DFT results

tetragonal K<sub>2</sub>SnCl<sub>6</sub>, (001) biaxial strain, ε = +1.2% by PBE -> lattice parameter along the a axis 7.288 Å, length of lattice vector c 10.42 Å, crystal density 2.457 g/cm3, avg. NN distance r<sub>NN</sub> 2.663 Å, shortest Sn–neighbor distance in the first coordination shell 2.473 Å, d<sub>max</sub> from Sn to its first coordination shell 2.478 Å; vs observed: unstrained K2SnCl6 (P4/mnc): a = 7.058, c = 9.978 Å (diffraction); unstrained K2SnCl6 (cubic I1_1, Fm-3m): density = 2.7 g/cm³
trigonal CuCo<sub>2</sub> (P-3m1, No. 164) by PET-OMat-S (machine-learned potential) -> atomic volume 11.2 Å³ per atom
tetragonal Fe<sub>2</sub>PBr (P4mm, No. 99), ferromagnetic by r²SCAN -> calculated E<sub>gap</sub> 0.00 eV
cubic NiHg<sub>4</sub> (Im-3m, No. 229) by r2SCAN+rVV10 -> atomic volume 22.3 Å³ per atom
monoclinic Mg<sub>10</sub>TlGa (C2, No. 5), (001) biaxial strain, ε = -4.5% by PBE+D3 -> calculated E<sub>gap</sub> 0.00 eV
cubic MgTaO<sub>3</sub> (Pm-3m, No. 221) by PBE -> DOS within ~0.2 eV of E<sub>F</sub> 0.307 states/eV per atom
diamond-cubic Ge (Fd-3m, No. 227) by PBEsol -> speed of sound (longitudinal, polycrystalline) 5.037 km s⁻¹, transverse wave speed c<sub>T</sub> in a polycrystalline solid 2.992 km s⁻¹, Debye temperature from elastic constants 344.6 K; vs observed: longitudinal speed of sound = 5400 m/s, transverse speed of sound = 3.207 km/s (cubic, 0 K), Debye temperature = 378 K (diamond cubic, calorimetric, from low-temperature heat capacity)
trigonal BeCdNCl (P3m1, No. 156) by PBEsol -> calculated E<sub>gap</sub> 0.47 eV